Computed values

DFT-PBE gives cubic In2BaO4 [Fd-3m] a volume of 16.6 Å³ per atom. Experimentally, In2BaO4 (P21/c) has a volume of 14.68 Å³/atom (diffraction).